Simulation summary

When AlF6LiRb2 (P-3m1) (biaxial ε_∥ = -1%, (11-20) plane) is calculated with r²SCAN, the energy relative to the unstrained cell is 0.717 meV/atom and the mean in-plane stress, positive in tension is -0.803 GPa.
When L12 NbZn3 is calculated with PBEsol, the volume is 14.5 Å³ per atom. In the lab, NbZn3 (Pm-3m) shows a volume of 15.22 Å³/atom (diffraction).
When Al3InO8Sn (Cm) is calculated with HSE06 (remark: doubtful: it includes the strain energy of another functional's geometry), the energy of mixing from In4SnO8 and Al4SnO8 in the C2/m structure is 16.45 meV/atom.
We ran PBEsol on Al2B3N5 (Imm2) (biaxial ε_∥ = -1%, (001) plane) and found that its lowest optical phonon at the zone centre (negative if imaginary) is 240.4 cm⁻¹, its mean lattice thermal conductivity at 300 K is 117.6 W/(m K) and its mean lattice thermal conductivity at 300 K with a single isotope of each element is 122.2 W/(m K).